Simulation summary

DFT-HSE06 run on NbPt3Al2(1 0 1) slab (P4/mmm, no. 123), 5.5 Å film finished: work function = 4.6 eV
DFT-PBEsol run on ordered Hf0.2Ti0.8N(1 1 0) slab (I4/mmm, no. 139), 8.6 Å film finished: work function = 2.7 eV
HSE03 run on TaRh2Al(1 1 0) slab (P4/mmm, no. 123), 10.2 Å film finished: work function = 4.6 eV
vdW-DF3-opt2 run on Pd2Ni3GeSi3(0 1 0) slab (Amm2, no. 38), 21.5 Å film finished: work function = 5.0 eV
HISS run on CaRh2GaSi(1 0 0) slab (P4/nmm, no. 129), 4.1 Å film finished: work function = 3.9 eV
MS-B86bl run on TiPdNiAu(1 0 0) slab (I-4m2, no. 119), 11.5 Å film finished: work function = 4.3 eV
DFT-r2SCAN run on Ti2Pd2Ag, film with its surfaces parallel to the (100) planes, about 15 Å thick (on the ordered crystal's own axes) (remark: doubtful: the cells may be in different spin or electronic states, so their differences needn't come from the stated change) finished: work function = 3.9 eV
DFT-PBEsol run on PtSbTe (P213), (001) surface, 6.5 Å film finished: work function = 4.6 eV
DFT-PBEsol run on Sc6MnGa5(0 0 1) slab (Immm, no. 71), 20.8 Å film finished: work function = 4.0 eV
DFT (LDA) run on InAlBP3(0 1 0) slab (Imm2, no. 44), 9.2 Å film finished: work function = 5.0 eV
DFT-HSE06 run on LaRhGa(1 0 0) slab (P4/nmm, no. 129), 8.6 Å film finished: work function = 3.3 eV
DFT-HSE06 run on Rh3Si(1 0 1) slab (I4/mcm, no. 140), 8.6 Å film finished: work function = 4.9 eV
DFT-r2SCAN run on Sc3IrGa2Al3, film with its surfaces parallel to the (10-10) planes, about 12 Å thick (on the ordered crystal's own axes), with Si for the outermost Ga finished: work function = 3.3 eV
r2SCAN+SOC run on LaAu4 (I4/mmm), (001) surface, 4.8 Å film (remark: doubtful) finished: work function = 4.0 eV
TM run on Pd8Sn(1 1 0) slab (I4/mmm, no. 139), 17.6 Å film finished: work function = 4.9 eV
DFT-HSE06 run on Pd4Ag(1 1 0) slab (Immm, no. 71), 9.0 Å film finished: work function = 5.1 eV
DFT-PBEsol run on PtCu6(10-11) slab (R-3m, no. 166), 10.4 Å film finished: work function = 4.5 eV
r2SCAN+D3(BJ)-ATM run on Y2CuAl3(11-20) slab (P3m1, no. 156), 4.4 Å film finished: work function = 3.5 eV
DFT-r2SCAN run on MoTe2, vanadium-for-Mo substitution in a sheet, 1 in 12 finished: work function = 5.1 eV
optB88-vdW run on Y2Pd2Al(1 0 1) slab (P4/mbm, no. 127), 11.7 Å film finished: work function = 3.4 eV
vdW-DF-cx run on 1T-TaS2, two-dimensional (2D) nanosheet, 3 layers finished: work function = 5.2 eV [experiment: TaS2 (P-3m1): work function 5.2 eV]
optPBE-vdW run on MgHfBi, film with its surfaces parallel to the (100) planes, about 11 Å thick ({110} on the underlying tetragonal axes), with Cd for the outermost Mg finished: work function = 4.2 eV
SOGGA run on Y3Zn2Ga(10-10) slab (P-3m1, no. 164), 8.6 Å film finished: work function = 3.4 eV
DFT-r2SCAN run on NbCoCuIn(1 1 0) slab (F-43m, no. 216), 10.8 Å film finished: work function = 4.5 eV
r2SCAN+rVV10 run on ZrNiGe (P63mc), (11-20) surface, 8.1 Å film finished: work function = 4.2 eV
HSEsol+SOC run on V2Ir3Al(1 1 0) slab (P4/mmm, no. 123), 3.9 Å film finished: work function = 5.0 eV
DFT-r2SCAN run on Ta3B2(1 0 1) slab (P4/mbm, no. 127), 7.2 Å film finished: work function = 3.8 eV
DFT-HSE06 run on Y3Co2Ni(1 1 0) slab (P4/mmm, no. 123), 9.4 Å film (remark: doubtful) finished: work function = 3.5 eV
DFT-PBEsol run on ordered GeS0.25Se0.75, In-for-Ge substitution (In_Ge) (site 1 of 3) in a sheet, 1 in 16 (remark: doubtful) finished: work function = 4.1 eV
MGGAC run on AuAl(0 1 0) slab (Pnma, no. 62), 8.8 Å film finished: work function = 4.3 eV
DFT-HSE06 run on Mg6CuZn(1 0 0) slab (I4/mmm, no. 139), 4.4 Å film (remark: doubtful) finished: work function = 3.6 eV
GAM run on YP5(0 0 1) slab (P2_1/m, no. 11), 5.2 Å film finished: work function = 4.6 eV